Simulation summary

r²SCAN predicts that rhombohedral Li3NbS3Te (R3m, No. 160) ((0001)-plane biaxial strain: -1%) has a mean atomic volume of 29 Å3/atom. LDA gives 3R-niobium diselenide ((0001)-plane biaxial strain: +0.5%) a mean atomic volume of 21 Å3/atom. Experiment gives unstrained NbSe2 (R3m) a volume of 21.62 Å³/atom (diffraction). GGA-PBEsol predicts that hexagonal RbGaPH (P63mc, No. 186) has a mean atomic volume of 21 Å3/atom. r²SCAN+rVV10 gives trigonal Cd5SnS4Se2 (P-3m1, No. 164) a mean atomic volume of 22 Å3/atom. optB88-vdW predicts that CuPt-ordered InSb0.5As0.5 has a mean atomic volume of 33 Å3/atom. PET-OMAD-S+D3(BJ) (machine-learned potential) gives triclinic KGaGeSeS3 (P1, No. 1) a mean atomic volume of 25 Å3/atom. HSE06 gives monoclinic CaH4O2Br2 (C2/m, No. 12) a mean atomic volume of 20 Å3/atom. r²SCAN gives tetragonal Hf2GaBi3 (P-4m2, No. 115) (at a pressure of 3 GPa) a mean atomic volume of 23 Å3/atom. HSE03 predicts that tetragonal HfNbIn (I4mm, No. 107) has a mean atomic volume of 20 Å3/atom. optB88-vdW predicts that orthorhombic Mg2CdSe3 (Cmc21, No. 36) has a mean atomic volume of 27 Å3/atom. GGA-PBEsol gives rhombohedral LiAuH2 (R-3m, No. 166) a mean atomic volume of 10 Å3/atom. PET-OMat-S (machine-learned potential) gives trigonal Rh2CuAl3 (P-3m1, No. 164) a mean atomic volume of 14 Å3/atom. rVV10 gives 1T-titanium disulfide a mean atomic volume of 20 Å3/atom. Experimentally, it has a volume of 18.96 Å³/atom (diffraction). PET-MAD-S 1.6 (machine-learned potential) predicts that monoclinic FrAgF5 (C2/m, No. 12) has a mean atomic volume of 18 Å3/atom. HSE06 gives CaLaNiCu (Amm2) (-4.5% uniaxial strain along [001]) a mean atomic volume of 23 Å3/atom. HSE06 predicts that triclinic CdZnSi2SbP3 (P1, No. 1) (at a pressure of 6 GPa) has a mean atomic volume of 21 Å3/atom. LDA predicts that tetragonal TaWO4 (P-421m, No. 113) has a mean atomic volume of 11 Å3/atom. optPBE-vdW predicts that tetragonal Sr2HFCl2 (P-4m2, No. 115) has a mean atomic volume of 20 Å3/atom. r²SCAN gives triclinic Ag2Cd2In2TeSe5 (P1, No. 1) a mean atomic volume of 29 Å3/atom. GGA-PBEsol predicts that InVO4 (Cmcm) has a mean atomic volume of 14 Å3/atom. In the lab, InVO4 (Cmcm) shows a volume of 13.53 Å³/atom (diffraction). HSE06 gives ZnInAl3 (Cm) a mean atomic volume of 20 Å3/atom. HSE06 predicts that BaMgIn3 (I-4m2) (+0.5% biaxial strain in the (001) plane) has a mean atomic volume of 30 Å3/atom. LDA gives orthorhombic In2Ga3P3TeSe2 (Pmm2, No. 25) a mean atomic volume of 24 Å3/atom. optB88-vdW gives rhombohedral La4Lu (R-3m, No. 166) (at a pressure of 2 GPa) a mean atomic volume of 34 Å3/atom. HSEsol predicts that CoPtNi2GeSi (P4mm) has a mean atomic volume of 12 Å3/atom. r²SCAN+D3(BJ) predicts that rhombohedral TiMoS4 (R3m, No. 160) has a mean atomic volume of 18 Å3/atom. r²SCAN gives rhombohedral ordered Ga0.4Al0.6N (R3m, No. 160) a mean atomic volume of 11 Å3/atom. r²SCAN+rVV10 gives tetragonal Hf3Te2 (I4/mmm, No. 139) (uniaxial strain ∥ [100]: +4.5%) a mean atomic volume of 25 Å3/atom. r²SCAN+SOC gives hexagonal WPtCu (P-6m2, No. 187) a mean atomic volume of 14 Å3/atom. GGA-PBEsol predicts that corundum vanadium(III) oxide (R-3c, No. 167) ((10-10)-plane biaxial strain: -2%) has a mean atomic volume of 9 Å3/atom. As measured, unstrained V2O3 (R-3c) has a volume of 9.88 Å³/atom (diffraction). LDA gives InAlO3 (P63/mmc) (at 3 GPa) a mean atomic volume of 11 Å3/atom. SevenNet-l3i5 (machine-learned potential) predicts that tetragonal Ni4Zn3Al (I4/mmm, No. 139) has a mean atomic volume of 12 Å3/atom.